Simulation summary

| compound | symmetry | observed | functional | result |
|---|---|---|---|---|
| Sb2S3 | C2, monoclinic | Sb2S3 (Pnma): volume = 24.25 Å³/atom (diffraction) | r2SCAN meta-GGA | cell volume per atom 32 Å3/atom |
| Mo3S4 | P6_3/m, hexagonal | - | r2SCAN meta-GGA | E_f -0.7 eV atom⁻¹ |
| LaPt2Al3 | C2/m, monoclinic | - | DFT-LDA | calculated density 9.29 g cm⁻³; DOS at E_F 0.46 per eV per atom |
| YO(OH) | P213 | - | DFT (PBE) | cell volume per atom 11 Å3/atom |